{"formula": "rocksalt vanadium nitride", "xc": "rev-vdW-DF2", "spin moment of vanadium [Bohr magnetons]": 0.00}
{"formula": "potassium metavanadate (KVO₃)", "sg": "Pbcm", "xc": "HSE06+D3", "calculated minimum vertical gap between the valence and conduction bands [eV]": 4.80, "experiment": "band gap = 3.1 eV (powder, 295 K, diffuse reflectance)"}
{"formula": "Cu₂RbS₄V", "sg": "Ama2", "xc": "vdW-DF2", "lattice parameter a [Å]": 7.630, "b [Å]": 18.679, "cell parameter along the c axis [Å]": 5.575, "experiment": "a = 7.382, b = 18.187, c = 5.413 Å (293 K, diffraction, on the paper's own axes)"}
{"formula": "EuGeKS₄", "sg": "P2₁", "xc": "PBE+D3", "remark": "the same as without the splitting, since it is a metal in PBE+D3", "top Γ-point phonon frequency ν_max with the long-range dipole-dipole (LO-TO) correction [cm^-1]": 400}
{"formula": "tetradymite-type Sb₂SeTe₂", "xc": "DFT-LDA", "formation energy [eV per atom]": -0.18}
{"formula": "CSTi₂", "sg": "P6₃/mmc", "xc": "r2SCAN+D4", "formation energy [eV per atom]": -1.47}
{"formula": "aluminum antimonide (AlSb)", "xc": "r2SCAN0", "calculated minimum vertical gap between the valence and conduction bands [eV]": 3.29, "experiment": "smallest direct gap = 2.2 eV"}
{"formula": "cesium carbonate (Cs₂CO₃)", "sg": "P2₁/c", "xc": "revPBE+D3", "formation energy [eV per atom]": -1.75, "experiment": "formation enthalpy = -1119 kJ/mol (298 K)"}
{"formula": "B₂CeCo₃", "sg": "P6/mmm", "xc": "hybrid DFT (HSE06)", "volume [Å³ per atom]": 11.7, "experiment": "volume = 11.23 Å³/atom (diffraction)"}
{"formula": "hexagonal close-packed technetium", "xc": "revPBE", "G (polycrystalline average) [GPa]": 130, "aggregate Young's modulus [GPa]": 339, "isotropic transverse contraction ratio": 0.305, "elastic stiffness constant C11 [GPa]": 470, "elastic stiffness constant C12 [GPa]": 222, "elastic stiffness constant C13 [GPa]": 173, "experiment": "shear modulus = 123 GPa (hcp, polycrystal, 298 K), Young's modulus = 322 GPa (hcp, polycrystal, 298 K), Poisson's ratio = 0.309 (hcp, polycrystal, 298 K)"}
{"formula": "Cu3Au-type Cu₃Pd", "xc": "HSE06+D3", "volume [Å³ per atom]": 12.0, "experiment": "volume = 12.56 Å³/atom (diffraction)"}
{"formula": "La4310 (La₄Ni₃O₁₀)", "sg": "Cmce", "xc": "optB88-vdW", "lattice parameter a [Å]": 5.412, "b [Å]": 27.827, "cell parameter along the c axis [Å]": 5.504, "experiment": "a = 5.413, b = 27.96, c = 5.462 Å (diffraction, on the paper's own axes)"}
{"formula": "D019 CdMg₃", "xc": "PBE+D3", "lattice parameter a [Å]": 6.216, "cell parameter along the c axis [Å]": 4.938, "experiment": "a = 6.273, c = 5.08 Å (hexagonal)"}
{"formula": "tetragonal calcium tungstate", "xc": "hybrid DFT (HSE06)", "low-frequency dielectric constant": 10.4, "experiment": "static permittivity = 10 (ceramic, microwave frequency, sintered 1150 C)"}
{"formula": "Sr", "sg": "Fm-3m", "xc": "BLYP", "volume [Å³ per atom]": 56.1, "experiment": "volume = 56.32 Å³/atom (diffraction)"}
{"formula": "manganese titanate-I", "case": "geometry optimized at the r²SCAN+U level", "xc": "CAM-B3LYP", "calculated electronic band gap [eV]": 6.67}
{"formula": "niobium nitride (NbN)", "sg": "Fm3̄m", "xc": "HSE06+D3", "formation energy [eV per atom]": -1.16, "experiment": "NbN (phase not stated): formation enthalpy = -237.7 kJ/mol (298 K)"}
{"formula": "MnB4", "sg": "P21/c", "xc": "optB88-vdW", "total magnetic moment per atom [μB/atom]": 0.00}
{"formula": "rocksalt silver bromide", "sg": "Fm3̄m", "xc": "PBE0", "top Γ-point phonon frequency ν_max with the long-range dipole-dipole (LO-TO) correction [cm^-1]": 124, "long-wavelength LO phonon frequency ω_LO [cm^-1]": 124, "experiment": "zone-centre LO phonon = 132 cm⁻¹"}
{"formula": "matlockite-type bismuth oxybromide", "xc": "BLYP", "remark": "it relaxed far from the starting structure", "top Γ-point phonon frequency ν_max with the long-range dipole-dipole (LO-TO) correction [cm^-1]": 475}
{"formula": "wurtzite copper hydride", "xc": "hybrid DFT (HSE06)", "calculated minimum vertical gap between the valence and conduction bands [eV]": 2.47}
{"formula": "Heusler Mn2VGa", "sg": "Fm-3m", "xc": "PBE0", "spin moment of manganese [Bohr magnetons]": 3.94, "spin moment of vanadium [Bohr magnetons]": 2.48, "experiment": "ordered moment = 1.28 μB (for Mn, with roughly 8% anti-site disorder, at 6 K, by neutron diffraction), ordered moment = 0.7 μB (for V, with roughly 8% anti-site disorder, at 6 K, by neutron diffraction)"}
{"formula": "Al₃H₆KO₁₄S₂", "sg": "R3̄m", "xc": "r2SCAN+D4", "G (polycrystalline average) [GPa]": 55.8, "aggregate Young's modulus [GPa]": 132, "isotropic transverse contraction ratio": 0.182, "elastic stiffness constant C11 [GPa]": 200, "elastic stiffness constant C12 [GPa]": 52.1, "elastic stiffness constant C13 [GPa]": 29.2}
{"formula": "gallium phosphide (GaP)", "case": "geometry: r2SCAN", "xc": "CAM-B3LYP", "calculated electronic band gap [eV]": 4.89, "experiment": "band gap = 2.25 eV (zincblende, indirect)"}